Computed values

| crystal | symmetry | system | measured | method | remark | theoretical electronic band gap [eV] |
|---|---|---|---|---|---|---|
| trigonal CoBr2 | P-3m1 | using the Hubbard-U-corrected r2SCAN-rVV10 structure | CoBr2 (P-3m1): band gap = 3.0 eV (film, 1 layer, scanning tunnelling spectroscopy) | G₀W₀@r²SCAN+U with spin-orbit coupling | - | 4.3 |
| α-Sr3(PO4)2 | R-3m | - | - | r²SCANh | - | 7.4 |
| tetragonal KIO4 | I41/a | - | - | PBE0 | - | 5.4 |
| yellow-phase CsSnI3 | - | - | - | DFT-HSE06 | - | 2.7 |
| rhombohedral RbTbSe2 | R-3m | cell and ions relaxed in r2SCAN+rVV10 | - | HISS | 4f levels left out | 3.0 |
| monoclinic SbTeI | C2/m | cell and ions relaxed in r2SCAN+rVV10 | SbTeI (phase not stated): optical gap = 1.25 eV (along c, E parallel to c) | G₀W₀@r²SCAN, plus r²SCAN's shift by spin-orbit coupling | - | 1.3 |
| tetragonal LaCuOTe | P4/nmm | based on the r2SCAN crystal structure | band gap = 2.29 eV (powder, 293 K, diffuse reflectance) | r²SCANh | - | 2.1 |
| hexagonal Zn2Mo3O8 | P63mc | based on the r²SCAN + U crystal structure | band gap = 1.75 eV (polar hexagonal A2Mo3O8 (kamiokite type), single crystal, optical transmittance) | evGW0 | - | 3.1 |
| c-BP | - | based on the r2SCAN crystal structure | band gap = 2.0 eV (298 K) | PBEsol-1/2 | - | 2.0 |
| orthorhombic RbPSe6 | Pca21 | cell and ions relaxed in r2SCAN+rVV10 | - | G₀W₀@PBE | - | 2.8 |
| Sr2Bi2O5 | Pnma | - | - | MS2 | - | 2.3 |
| Bi2Mo2O9 | P21/c | - | band gap = 3.1 eV | BLYP | - | 2.9 |
| vacancy-ordered double perovskite Cs2TeBr6 | - | cell and ions relaxed in r2SCAN+rVV10 | optical gap = 2.68 eV (powder, UV-visible absorption) | G₀W₀@r²SCAN | - | 3.4 |
| sulvanite-type Cu3NbSe4 | - | based on the r2SCAN crystal structure | band gap = 2.13 eV (optical) | mBJ | - | 1.5 |
| gadolinium gallium garnet (Gd3Ga5O12) | - | based on the r2SCAN crystal structure | band gap = 5.66 eV (single crystal, spectroscopic ellipsometry and transmittance) | r²SCANh | - | 5.0 |
| rhombohedral NaLuS2 | R-3m | based on the r2SCAN crystal structure | - | HSE06 with spin-orbit coupling | - | 3.2 |